Simulation summary

Within r2SCAN+rVV10, ZnCdS2 [P-4m2, #115] is found to have an equilibrium crystal shape (ECS) elongation of 1, a degree of flatness of the equilibrium particle shape of 1.01, a largest {hkl} Wulff area fraction of 68 %, a mean specific surface energy of the Wulff polyhedron of 0.62 J/m2, an energy of formation of a 5 nm nanocrystal of -0.749 eV/atom and a sphericity (Wulff construction) of 0.91.
Within HSE06, as a correction to r2SCAN, the (001) surface of ZrSnO3 [Pbam] (against: GaAs) is found to have a HSE06-calculated ionization energy (IE) of 5.12 eV and an E_vac − EC (HSE06) of 1.92 eV.
Within the study of adsorption in HSE06 (starting from r2SCAN's structures), a (01-18) slab of GaRh4Sc3 [R-3m, #166] is found to have an adsorption energy E_ads of O at the HSE06 level of -1.838 eV.
Within r2SCAN, PtRu2 [R-3m, #166] is found to have a total magnetic moment per atom of 0.0 μ_B/atom.
Ag2ZnSnS4 [I-4] was studied in r2SCAN, where its total magnetic moment per atom equals 0.0 μ_B/atom.
Within band alignment (HSE06, as a correction to r2SCAN+rVV10), a (110) slab of SnRb2O2S [Cmcm, #63] (atoms: as cut, against: Si) is found to have a HSE06 conduction-band discontinuity Ec − Ec(Si) of 4.28 eV, a VBO relative to Si (HSE06, positive for a VBM below that of Si) of -1.94 eV and a minimum band offset relative to silicon (HSE06) of -1.94 eV.
Within r2SCAN, the (102) surface of Y3PtGe2 [Pnma] is found to have a surface energy γ of 1.3 J/m2.
Within r2SCAN+rVV10, ReSc6Sb2 [P-62m, #189] is found to have a bulk modulus of 83 GPa.
Cu5Sc [F-43m, #216] was studied in r2SCAN, where its ρ equals 7.62 g cm⁻³, its formation energy with respect to competing phases equals -3 meV/atom, its cohesion energy equals 4.08 eV/atom and its electronic density of states at the Fermi level N(EF) equals 0.58 per eV per atom.
Ru5Sc6 [Immm, #71] was studied in r2SCAN, where its E_form equals -0.5 eV/atom.
Within r2SCAN+rVV10, the (100) surface of PSe [P21/c] is found to have an ionization potential (IP) of 5.7 eV.
Within r2SCAN, Y3In5 [Cmcm] is found to have a V/N of 26 A^3/atom.
A (01-18) slab of GaCo4Fe2Si [R-3m, #166] was studied in r2SCAN, where its surface energy γ equals 2.4 J/m2.
Pb7Rb24SbF48 [P1, #1] was studied in r2SCAN (remark: the magnetic order is undecided), where its largest atomic magnetic moment equals 0.17 μB, its magnetic polarization J equals 0.01 T and its energy by which FM order is favored over the best competing order equals -1 meV per magnetic atom.
Al2ZnGeN4 [I-42m, #121] was studied in HSE06 (on a learned potential's structures, which DFT didn't relax again where its forces were small, with any size correction from that potential's own relaxations, and in HSE06's lattice), where its HSE06 migration barrier of interstitial Cu along the lowest-energy path equals 1.373 eV.
The neutral mercury vacancy (V(Hg)) in Cd2HgS3 [Cc, #9] was studied in r2SCAN, where its change in net magnetic moment per vacancy equals 0.00 μB.
Within HSE06, α-P4S3 is found to have a theoretical min. direct gap of 3.36 eV.
Within r2SCAN+rVV10, Ge4(CO3)Cl6·H2O [P2_1/m, #11] is found to have a ρ of 3.23 g cm⁻³, a formation energy with respect to competing phases of 164 meV/atom and a cohesion energy of 3.87 eV/atom.
Within r2SCAN, the (210) surface of Ti3Zn2N [P4132] is found to have a surface energy γ of 2.2 J/m2.
A (001) slab of W2B [I4/mcm, #140] was studied in r2SCAN, where its surface energy γ equals 3.2 J/m2.
Within r2SCAN, the (210) surface of HfTa4As4 [I4/m] is found to have a surface energy γ of 1.4 J/m2.
Be2BaN2 [I4/mcm, #140] was studied in evGW0, where its theoretical electronic band gap equals 2.9 eV.
Within HSE06, CdGaSbS [Pca21] is found to have a theoretical min. direct gap of 1.40 eV and a theoretical electronic band gap Eg with SOC included of 1.27 eV.
ZnCu3Mg2 [P6_3/mmc, #194] was studied in r2SCAN, where its E_form equals -0.2 eV/atom.
LaNb4O6 [P4/mmm] was studied in r2SCAN, for its lowest face, where its γs equals 1.17 J/m2 and its WF equals 2.40 eV.
Within r2SCAN+rVV10, ZnY4I5 [C2/m, #12] is found to have a bulk modulus of 29 GPa.
Within HSE06, Ca6GeO8 [Fm-3m, #225] is found to have a total magnetic moment per atom of 0.0 μ_B/atom.
When TaNdSr2O6 (P21/c) is measured, the volume is 14.67 Å³/atom (diffraction). Within r2SCAN, TaNdSr2O6 [P2_1/c, #14] is found to have a V/N of 15 A^3/atom.
Within r2SCAN+rVV10, B2 ScCu [Pm-3m] is found to have a shear modulus μ of 46 GPa and an elastic modulus (E) of 119 GPa.
The (100) surface of Eu3InO [Pm-3m] was studied in RPBE, where its DFT-RPBE adsorption energy Ead of molecularly adsorbed N2 equals -1.01 eV.
NbHfC2 [R-3m, #166] was studied in r2SCAN+rVV10, where its total magnetic moment per atom equals 0.0 μ_B/atom.
Within the study of adsorption in BEEF-vdW (on RPBE's structures), a (110) slab of Heusler Zn2AuCu [Fm-3m, #225] is found to have a standard deviation σ_BEEF of the binding energy of adsorbed OH of 0.26 eV, a BEEF-vdW ensemble uncertainty in the Cl adsorption energy of 0.17 eV and a BEEF-vdW ensemble uncertainty in the adsorption energy difference between Cl and OH of 0.16 eV.